With DFT (PBEsol), we obtain for SnSi₃O₈ (space group P3, trigonal) (remark: without LO-TO splitting) an ω_max(Γ) of 1208 cm⁻¹.

With MACE-MPA-0 (machine-learned potential), we obtain for Ag₇InO₄ (space group P2/m, monoclinic) (remark: without LO-TO splitting) an ω_max(Γ) of 496 cm⁻¹.

Calculations on KLiBi2O6 (space group R3) with SevenNet-0+D3(BJ) (machine-learned potential) (remark: without LO-TO splitting) yield an ω_max(Γ) of 630 cm⁻¹.

Calculations on Pb₂SSe (space group R3̄m, rhombohedral) (under biaxial strain of +2% in the (112̄0) plane) with PET-OMAD-S (machine-learned potential) (remark: without LO-TO splitting) yield an ω_max(Γ) of 177 cm⁻¹.

With DFT (PBE), we obtain for cobalt monotelluride (space group P6₃/mmc, hexagonal) (under biaxial strain of +0.75% in the (0001) plane) (remark: without LO-TO splitting) an ω_max(Γ) of 222 cm⁻¹.

With r2SCAN meta-GGA, we obtain for Zn₂CdSeTe₂ (space group Cm, monoclinic) (remark: without LO-TO splitting) an ω_max(Γ) of 204 cm⁻¹.

With MACE-MPA-0 (machine-learned potential), we obtain for Ir₄AlLiO₈ (space group F4̄3m, cubic) (remark: without LO-TO splitting) an ω_max(Γ) of 576 cm⁻¹.

With MACE-MPA-0 (machine-learned potential), we obtain for Ti₈Si₅Ge₃ (space group Pm, monoclinic) (remark: without LO-TO splitting) an ω_max(Γ) of 372 cm⁻¹.

With DFT-LDA, we obtain for tetragonal SiS2 (space group I-42d) (remark: without LO-TO splitting) an ω_max(Γ) of 548 cm⁻¹. Measurements on SiS2 (bulk chain structure of edge-sharing tetrahedra, Ibam) find a highest zone-centre phonon of 630 cm⁻¹ (Raman).

With Stillinger-Weber (force field), we obtain for a 2D slab of tungsten(IV) sulfide (isotropic in-plane strain of -2%) (remark: without LO-TO splitting) an ω_max(Γ) of 486 cm⁻¹.

Calculations on Mg₂AsBr (space group R3̄m, rhombohedral) with MACE-MPA-0 (machine-learned potential) (remark: without LO-TO splitting) yield an ω_max(Γ) of 261 cm⁻¹.

Calculations on SnZrSr₂O₆ (space group P4/mmm, tetragonal) (using the Ba₂ZrSnO₆ cell parameters) with DFT-LDA (remark: without LO-TO splitting) yield an ω_max(Γ) of 773 cm⁻¹.

With DFT (PBEsol), we obtain for B₃NP₂ (space group Imm2, orthorhombic) (under biaxial strain of +1% in the (100) plane) (remark: without LO-TO splitting) an ω_max(Γ) of 942 cm⁻¹.

With DFT (PBE), we obtain for a 2D slab of carbon (uniaxial strain ε_yy = -1%, y in-plane and ⊥ shortest lattice vector) (remark: doubtful: the k-mesh, or the interpolation on it, may be too coarse; without LO-TO splitting) an ω_max(Γ) of 1613 cm⁻¹.

Calculations on ditantalum silicide (space group I4/mcm, tetragonal) (under biaxial strain of -1% in the (100) plane) with DFT-LDA (remark: without LO-TO splitting) yield an ω_max(Γ) of 457 cm⁻¹.

Calculations on SrFBr (space group P6₃/mmc, hexagonal) with SevenNet-l3i5 (machine-learned potential) (remark: without LO-TO splitting) yield an ω_max(Γ) of 268 cm⁻¹.